Simulation summary

tetragonal ordered BaZr0.5Ti0.5O3 (space group P4/mmm, tetragonal), +2% biaxial strain in the (110) plane; rigid-ion Morse (force field); volume 14.1 Å³/atom
indium monoantimonide (InSb), at 4 GPa; PBE; volume 33.5 Å³/atom; vs experiment: InSb (F-43m) at ambient pressure: volume = 33.85 Å³/atom (diffraction)
triclinic nickel tantalate (NiTa2O6) (space group P-1, triclinic); PET-OMat-S (machine-learned potential); volume 12.9 Å³/atom; vs experiment: NiTa2O6 (P42/mnm): volume = 11.33 Å³/atom (diffraction)
In3GaP4 (space group Cm); PBEsol; volume 24.0 Å³/atom